## TiSiO4 (Cmmm, orthorhombic)
hybrid DFT (HSE06) results
calculated band gap Eg: 2.70 eV

## Ni3Au2Cd3 (Pmmm, orthorhombic), strained +2.25% in shear between [100] and [001]
DFT (PBE) results
calculated band gap Eg: 0.00 eV

## TlI (Fm-3m)
hybrid DFT (HSE06) results
calculated band gap Eg: 2.65 eV
observed: TlI (Cmcm): band gap = 2.87 eV (single crystal, 2 K, polarised reflectance)

## NbOS (Cmmm, orthorhombic), P = 9 GPa
PW91 results
calculated band gap Eg: 0.00 eV

## In4PAsSb2 (P3m1, trigonal), -2.25% biaxial strain in (0001), no Poisson relaxation
hybrid DFT (HSE06) results
calculated band gap Eg: 0.00 eV

## Sr2CrPbO6 (Fm-3m, cubic)
r2SCAN+rVV10 results
calculated band gap Eg: 0.00 eV

## HfZrTi2N2 (P21), -1.2% biaxial strain in the (010) plane
DFT-LDA results
calculated band gap Eg: 0.00 eV

## Ta2NbC3 (P-3m1, trigonal)
rSCAN results
calculated band gap Eg: 0.00 eV

## 10H-ZnS, P = 4.5 GPa
PBEsol0 results
calculated band gap Eg: 4.07 eV
observed: ZnS (sphalerite, F-43m) at ambient pressure: band gap = 3.6 eV

## RuRh (R-3m, rhombohedral), biaxially strained by -0.75% in the (11-20) plane
DFT (PBEsol) results
calculated band gap Eg: 0.00 eV

## Na2TaNbO6 (P4/mmm, tetragonal), -4.5% strain along the [100] axis, no transverse cell relaxation
DFT (PBEsol) results
calculated band gap Eg: 1.73 eV

## BaSrZr2O6 (P4/mmm, tetragonal), P4/mmm ordered phase, 33% dissimilar pairs
HSE06@PBE results
remark: doubtful: the cells may differ in a second way, such as a distortion that only some of them made, so their differences needn't come from the stated change
calculated band gap Eg: 5.05 eV